Bi3GaTe6 (Cmc2_1) was studied in r2SCAN shifted to the HSE06 gap + spin-orbit coupling, where its long-wavelength index of refraction equals 5.47, its optical dielectric constant equals 30.0, its 589 nm refractive index equals 3.52, its zero-frequency electronic birefringence Δn(0) equals 1.107, its birefringence at 589 nm equals 0.190 and its threshold energy for direct absorption of 1 per micrometer equals 0.58 eV. Cs3Ac3PuO8 (R-3m) was studied in r2SCAN shifted to the HSE06 gap, where its long-wavelength index of refraction equals 1.80, its optical dielectric constant equals 3.26, its 589 nm refractive index equals 1.83, its zero-frequency electronic birefringence Δn(0) equals 0.085, its birefringence at 589 nm equals 0.094 and its Abbe value equals 39. KNaCe2Se4 (P2/m) was studied in r2SCAN+rVV10 shifted to the HSE06 gap, where its long-wavelength index of refraction equals 2.11, its optical dielectric constant equals 4.44, its 589 nm refractive index equals 2.18, its zero-frequency electronic birefringence Δn(0) equals 0.111, its birefringence at 589 nm equals 0.131 and its Abbe value equals 21. C13H11NSSe (P-1) was studied in r2SCAN+rVV10 shifted to the HSE06 gap, where its long-wavelength index of refraction equals 1.96, its optical dielectric constant equals 3.82, its 589 nm refractive index equals 2.06, its zero-frequency electronic birefringence Δn(0) equals 0.499, its birefringence at 589 nm equals 0.631 and its Abbe value equals 10. Within r2SCAN+U shifted to the HSE06 gap, Ni2Mo3O8 (P6_3mc) is found to have a long-wavelength index of refraction of 2.63, an optical dielectric constant of 6.92, a 589 nm refractive index of 2.83, a zero-frequency electronic birefringence Δn(0) of 0.467, a birefringence at 589 nm of 0.602 and an Abbe value of 9.2. Within r2SCAN shifted to the HSE06 gap, NaPrCr2O8 (I-4m2) is found to have a long-wavelength index of refraction of 2.05, an optical dielectric constant of 4.19, a 589 nm refractive index of 2.13, a zero-frequency electronic birefringence Δn(0) of 0.119, a birefringence at 589 nm of 0.130 and an Abbe value of 17. Within r2SCAN+rVV10 shifted to the HSE06 gap, rhombohedral MoS2 is found to have a long-wavelength index of refraction of 3.47, an optical dielectric constant of 12.0, a 589 nm refractive index of 4.54, a zero-frequency electronic birefringence Δn(0) of 0.794, a birefringence at 589 nm of 1.940 and a threshold energy for direct absorption of 1 per micrometer of 2.14 eV. In experiments on it, the refractive index is 4.12 (3-layer polytype, at 1520 nm, in the basal plane, s-SNOM imaging of waveguide modes). In experiments on MoS2 (P63/mmc), the electronic permittivity is 6.2 (single crystal, along c, oscillator fit to polarized infrared reflectance). In experiments on MoS2 (layered, uniaxial, P63/mmc), the size of the birefringence is 1.34 (at 1550 nm, optically negative, spectroscopic ellipsometry). Within r2SCAN shifted to the HSE06 gap, NaBaCuF6 (P312) is found to have a long-wavelength index of refraction of 1.51, an optical dielectric constant of 2.28, a 589 nm refractive index of 1.53, a zero-frequency electronic birefringence Δn(0) of 0.007, a birefringence at 589 nm of 0.008 and an Abbe value of 28. Within r2SCAN shifted to the HSE06 gap, BaB4O7 (Pnma) is found to have a long-wavelength index of refraction of 1.74, an optical dielectric constant of 3.02, a 589 nm refractive index of 1.75, a zero-frequency electronic birefringence Δn(0) of 0.003, a birefringence at 589 nm of 0.003 and an Abbe value of 97. When BaB4O7 (P21/c) is measured, the refractive index is 1.594 (powder, at 589 nm, least principal value, grain immersion in white light). AlCrF5 (Immm) was studied in r2SCAN+U shifted to the HSE06 gap, where its long-wavelength index of refraction equals 1.42, its optical dielectric constant equals 2.02, its 589 nm refractive index equals 1.43, its zero-frequency electronic birefringence Δn(0) equals 0.011, its birefringence at 589 nm equals 0.011 and its Abbe value equals 88. Within r2SCAN shifted to the HSE06 gap, Na3H2Cl (P-3m1) is found to have a long-wavelength index of refraction of 1.63, an optical dielectric constant of 2.66, a 589 nm refractive index of 1.67, a zero-frequency electronic birefringence Δn(0) of 0.011, a birefringence at 589 nm of 0.017 and an Abbe value of 23. Within r2SCAN+rVV10 shifted to the HSE06 gap, Na4RaSb2 (R-3m) is found to have a long-wavelength index of refraction of 2.87, an optical dielectric constant of 8.26, a 589 nm refractive index of 4.11, a zero-frequency electronic birefringence Δn(0) of 0.064, a birefringence at 589 nm of 0.109 and a threshold energy for direct absorption of 1 per micrometer of 1.31 eV. Within r2SCAN+rVV10 shifted to the HSE06 gap, RbKPb2As2 (P3m1) is found to have a long-wavelength index of refraction of 3.28, an optical dielectric constant of 10.8, a 589 nm refractive index of 3.92, a zero-frequency electronic birefringence Δn(0) of 0.460, a birefringence at 589 nm of 1.128 and a threshold energy for direct absorption of 1 per micrometer of 0.85 eV. Within r2SCAN shifted to the HSE06 gap + spin-orbit coupling, Cs3Pb2Br4Cl3 (Imm2) is found to have a long-wavelength index of refraction of 1.96, an optical dielectric constant of 3.86, a 589 nm refractive index of 2.14, a zero-frequency electronic birefringence Δn(0) of 0.125, a birefringence at 589 nm of 0.276 and a threshold energy for direct absorption of 1 per micrometer of 1.83 eV. TlIBr4 (C2/c) was studied in r2SCAN+rVV10 shifted to the HSE06 gap, where its long-wavelength index of refraction equals 2.24, its optical dielectric constant equals 5.03, its 589 nm refractive index equals 2.92, its zero-frequency electronic birefringence Δn(0) equals 0.482, its birefringence at 589 nm equals 0.911 and its threshold energy for direct absorption of 1 per micrometer equals 2.01 eV. Within r2SCAN shifted to the HSE06 gap, Be3WN4 (Pmn2_1) is found to have a long-wavelength index of refraction of 2.45, an optical dielectric constant of 5.99, a 589 nm refractive index of 2.53, a zero-frequency electronic birefringence Δn(0) of 0.073, a birefringence at 589 nm of 0.083 and an Abbe value of 25. Within r2SCAN+rVV10 shifted to the HSE06 gap, Cs2MgCrS4 (Fddd) is found to have a long-wavelength index of refraction of 2.03, an optical dielectric constant of 4.14, a 589 nm refractive index of 2.19, a zero-frequency electronic birefringence Δn(0) of 0.089, a birefringence at 589 nm of 0.096 and a threshold energy for direct absorption of 1 per micrometer of 2.44 eV. Within r2SCAN+U shifted to the HSE06 gap, CaCrO2I (C2/m) is found to have a long-wavelength index of refraction of 1.98, an optical dielectric constant of 3.90, a 589 nm refractive index of 2.04, a zero-frequency electronic birefringence Δn(0) of 0.056, a birefringence at 589 nm of 0.070 and an Abbe value of 20. K3ClF6 (P2_1/c) was studied in r2SCAN shifted to the HSE06 gap, where its long-wavelength index of refraction equals 1.51, its optical dielectric constant equals 2.28, its 589 nm refractive index equals 1.53, its zero-frequency electronic birefringence Δn(0) equals 0.218, its birefringence at 589 nm equals 0.237 and its Abbe value equals 34. TlYHgF6 (P312) was studied in r2SCAN shifted to the HSE06 gap, where its long-wavelength index of refraction equals 1.60, its optical dielectric constant equals 2.55, its 589 nm refractive index equals 1.62, its zero-frequency electronic birefringence Δn(0) equals 0.028, its birefringence at 589 nm equals 0.028 and its Abbe value equals 32. Within r2SCAN+rVV10 shifted to the HSE06 gap, Rb2CeTe3 (C2/m) is found to have a long-wavelength index of refraction of 2.60, an optical dielectric constant of 6.74, a 589 nm refractive index of 2.47, a zero-frequency electronic birefringence Δn(0) of 0.269, a birefringence at 589 nm of 0.206 and a threshold energy for direct absorption of 1 per micrometer of 1.56 eV. rock-salt MgS (Fm-3m) was studied in r2SCAN shifted to the HSE06 gap, where its long-wavelength index of refraction equals 2.25, its optical dielectric constant equals 5.05, its 589 nm refractive index equals 2.32, its Abbe value equals 24, its threshold energy for direct absorption of 1 per micrometer equals 4.85 eV and its calculated absorption onset energy minus bandgap equals 1.05 eV. Measurements on it find a refractive index of 2.271 (B1, at 589 nm) and an electronic permittivity of 5.11 (rock-salt). Within r2SCAN shifted to the HSE06 gap, Tl3NpBr2F6 (P-3m1) is found to have a long-wavelength index of refraction of 1.98, an optical dielectric constant of 3.93, a 589 nm refractive index of 2.06, a zero-frequency electronic birefringence Δn(0) of 0.102, a birefringence at 589 nm of 0.077 and a threshold energy for direct absorption of 1 per micrometer of 1.41 eV. Ce2ThS5 (Pnma) was studied in r2SCAN shifted to the HSE06 gap, where its long-wavelength index of refraction equals 2.52, its optical dielectric constant equals 6.33, its 589 nm refractive index equals 2.68, its zero-frequency electronic birefringence Δn(0) equals 0.038, its birefringence at 589 nm equals 0.105 and its threshold energy for direct absorption of 1 per micrometer equals 2.25 eV. NaH4F5 (I4_1/a) was studied in r2SCAN shifted to the HSE06 gap, where its long-wavelength index of refraction equals 1.29, its optical dielectric constant equals 1.67, its 589 nm refractive index equals 1.30, its zero-frequency electronic birefringence Δn(0) equals 0.014, its birefringence at 589 nm equals 0.014 and its Abbe value equals 130. Within r2SCAN shifted to the HSE06 gap, Ba2Mg12Si7 (P-3) is found to have a long-wavelength index of refraction of 4.44, an optical dielectric constant of 19.7, a 589 nm refractive index of 5.23, a zero-frequency electronic birefringence Δn(0) of 0.142, a birefringence at 589 nm of 0.272 and a threshold energy for direct absorption of 1 per micrometer of 0.65 eV. Rb2MoBr2F4 (I4/mmm) was studied in r2SCAN+U+rVV10 shifted to the HSE06 gap, where its long-wavelength index of refraction equals 1.65, its optical dielectric constant equals 2.74, its 589 nm refractive index equals 1.69, its zero-frequency electronic birefringence Δn(0) equals 0.160, its birefringence at 589 nm equals 0.192 and its threshold energy for direct absorption of 1 per micrometer equals 4.05 eV. Within r2SCAN+rVV10 shifted to the HSE06 gap, BeIn2Se4 (I-42m) is found to have a long-wavelength index of refraction of 2.58, an optical dielectric constant of 6.64, a 589 nm refractive index of 2.88, a zero-frequency electronic birefringence Δn(0) of 0.051, a birefringence at 589 nm of 0.001 and a threshold energy for direct absorption of 1 per micrometer of 2.04 eV. Within r2SCAN+rVV10 shifted to the HSE06 gap, C14H9N3O3 (P21) is found to have a long-wavelength index of refraction of 1.87, an optical dielectric constant of 3.51, a 589 nm refractive index of 1.95, a zero-frequency electronic birefringence Δn(0) of 0.210, a birefringence at 589 nm of 0.221 and an Abbe value of 13. Within r2SCAN shifted to the HSE06 gap + spin-orbit coupling, Sb2Te2Se (R3m) is found to have a long-wavelength index of refraction of 6.07, an optical dielectric constant of 36.9, a 589 nm refractive index of 5.42, a zero-frequency electronic birefringence Δn(0) of 0.772, a birefringence at 589 nm of 2.065 and a threshold energy for direct absorption of 1 per micrometer of 0.43 eV. Li3PuS3 (R-3) was studied in r2SCAN shifted to the HSE06 gap, where its long-wavelength index of refraction equals 2.11, its optical dielectric constant equals 4.46, its 589 nm refractive index equals 2.22, its zero-frequency electronic birefringence Δn(0) equals 0.061, its birefringence at 589 nm equals 0.124 and its threshold energy for direct absorption of 1 per micrometer equals 2.57 eV. Within r2SCAN shifted to the HSE06 gap, tetragonal NaTaO3 is found to have a long-wavelength index of refraction of 2.07, an optical dielectric constant of 4.27, a 589 nm refractive index of 2.13, a zero-frequency electronic birefringence Δn(0) of 0.004, a birefringence at 589 nm of 0.004 and an Abbe value of 24.